Simulation summary

ordered In0.25Al0.75P0.75Sb0.25 (P3m1), on the lattice of GaAl3P3Sb
functional: r²SCAN
remark: without LO-TO splitting
ω_max(Γ): 484 cm-1

BaCuYSe3 (P21/m)
functional: vdW-DF3-opt1
remark: doubtful: it includes the strain energy of another functional's geometry
ΔH_f: -1.62 eV per atom

ScHfPtPd (F-43m)
functional: r2SCAN+D3(BJ)-ATM
volume: 17.8 Å3/atom

Rb2Ra2S3 (C2/m)
functional: HSE
highest Gamma-point phonon wavenumber of the calculated cell: 210.1 cm-1

AlInAsBi (Pmm2)
functional: HSE
min. optical phonon freq. at Γ (imag. as negative): 50.64 cm-1

VMn2 (C2/m)
functional: optB86b-vdW+SOC
remark: doubtful
calculated E_g: 0.00 eV

BaSi2 (P6/mmm)
functional: GGA-PBEsol
remark: without LO-TO splitting
ω_max(Γ): 438 cm-1
expt.: BaSi2 (orthorhombic, Pnma): highest zone-centre phonon = 486 cm⁻¹ (film, Raman microscopy)

YLaAl4 (F-43m)
functional: GGA-PBEsol
crystal density: 4.447 g/cm³
mean nearest-neighbour (NN) spacing: 2.970 Å
unit-cell parameter a: 7.945 Å
mean distance d_avg of the 16 nearest atoms from the La site: 3.330 Å

ordered CuSn0.5Si0.5O3 (Pmm2), +2.25% shear strain between [100] and [010]
functional: N12
remark: not the ground state
magnetic moment: 0.20 Bohr magnetons per atom

TlSe-type In0.5Ga0.5Se
functional: r²SCAN
ΔH_f: -0.59 eV per atom

D019 Fe3Sn (P63/mmc), +2.4% biaxial strain in the (0001) plane, other dimensions held
functional: MACE-MPA-0 (machine-learned potential)
remark: without LO-TO splitting
ω_max(Γ): 175 cm-1

Pb2Si (P3m1)
functional: HSE
density of states within about 0.2 eV of the Fermi energy: 0.147 states/eV per atom

ordered SnS0.5Te0.25Se0.25 (Pm)
functional: rVV10
bulk modulus: 27 GPa

MgY4Se7 (Cm)
functional: GGA-PBEsol
harmonic mean of the directional hole effective masses: 0.501 m0
polycrystalline shear modulus in the Voigt-Reuss-Hill approximation: 33.15 GPa
Young's modulus (Voigt–Reuss–Hill average): 85.19 GPa
Poisson's ratio ν_H in the Hill approximation: 0.285
speed of sound (longitudinal, polycrystalline): 4.556 km s⁻¹

ScCoC2 (Amm2)
functional: TM
density of states within about 0.2 eV of the Fermi energy: 0.377 states/eV per atom

Ta2WCo (Fm-3m)
functional: HSE
min. optical phonon freq. at Γ (imag. as negative): 147.0 cm-1